DFT results

Task: estimate the r2SCAN meta-GGA result for Cs₂ZrBr₅Cl (Cm, No. 8) (remark: doubtful).
Answer: effective mass of electrons 2.10 m_e

Task: estimate the vdW-DF2 result for Li₂InAlSe₃S (P1, No. 1).
Answer: volume 26 Å3/atom

Q: What does DFT (PBEsol) give for In₄AuCu (I422, No. 97) (remark: without LO-TO splitting)?
A: The highest phonon wavenumber at q = 0 (without LO–TO splitting) is 177 cm⁻¹.

Task: estimate the DFT (PBEsol) result for CsK2YNb2O8 (P-3m1) (remark: doubtful: the cell and its end members may not have kept one structure).
Answer: ΔH_mix relative to K₃YNb₂O₈ (P3̄m1) and Cs₃YNb₂O₈ (P3̄m1) -12.65 meV per atom

Task: estimate the DFT (PBEsol) result for MoNb₂W₃ (P4/mmm, No. 123).
Answer: C33 454.6 GPa, C44 105.2 GPa, Poisson's ratio (Hill) 0.308, longitudinal sound velocity v_l (polycrystalline) 5.467 km s⁻¹, polycrystalline transverse sound velocity 2.879 km s⁻¹ and Debye temperature (elastic) 379.2 K

Task: estimate the RS-DDH result for BaLa2SnO6 (R3) (-1.5% uniaxial strain along [0001]).
Answer: calculated E_gap 5.5 eV

Q: What does PET-OMat-S (machine-learned potential) give for V2Zn5In (C222)?
A: The volume is 16 Å3/atom.

Task: estimate the PET-MAD-S 1.6 (machine-learned potential) result for MgSiP₂ (magnesium silicon diphosphide) (Pna2₁, No. 33).
Answer: volume 21 Å3/atom
Experiment gives MgSiP2 (I-42d) a volume of 20.65 Å³/atom (diffraction).

Q: What does DFT (PBEsol) give for Hf2SiGeO8 (C222)?
A: The ε_s is 14.

Task: estimate the HSE06 hybrid DFT result for Ir2CoNi (C2/m) (remark: without LO-TO splitting).
Answer: highest phonon wavenumber at q = 0 (without LO–TO splitting) 261 cm⁻¹

Q: What does r2SCAN meta-GGA give for FeRh2In (P4/mmm) (at 12 GPa)?
A: The calculated E_gap is 0.0 eV.

Task: estimate the PET-OMAD-S (machine-learned potential) result for V₄GeSiN₂ (P6̄m2, No. 187).
Answer: Hill-averaged shear modulus G_H 95.53 GPa, E_Hill 245.4 GPa, C11 289.3 GPa, C12 123.6 GPa, C13 143.6 GPa and C33 311.8 GPa

Q: What does DFT (PBEsol) give for TlPN₂ (Fd3̄m, No. 227) (remark: without LO-TO splitting)?
A: The highest phonon wavenumber at q = 0 (without LO–TO splitting) is 1273 cm⁻¹.

Q: What does SevenNet-l3i5 (machine-learned potential) give for Hf₃PtCu₂ (P4/mmm, No. 123)?
A: The E_f is -0.4 eV per atom.

Q: What does GFN1-xTB (tight binding) give for Pb₅SeTe₄ (C2/m, No. 12) (+3% biaxial strain in the (010) plane)?
A: The volume is 30 Å3/atom.

Task: estimate the HSE06 hybrid DFT result for CsAg₂TlCl₄ (P2/m, No. 10) (on the lattice of CsK2TlCl4).
Answer: calculated E_gap 3.8 eV